{"formula": "CoPt2", "sg": "Cmcm", "xc": "PBEsol", "cell volume per atom [Å³ per atom]": 13.7}
{"formula": "TlHgCl3", "sg": "Pnma", "experiment": "band gap 2.74 eV (single crystal, 292 K, optical absorption edge)", "xc": "HSE06", "calculated E_gap [eV]": 3.64}
{"formula": "GaAl2PSb2", "sg": "Imm2", "xc": "PBEsol", "remark": "without LO-TO splitting", "highest phonon wavenumber at q = 0 (without LO–TO splitting) [1/cm]": 419}
{"formula": "SrZn2GeSi (100) surface", "sg": "I4mm", "case": "8.7 Å film", "xc": "HSE06", "remark": "doubtful", "density of states within about 0.2 eV of the Fermi energy [states/eV per atom]": 0.239}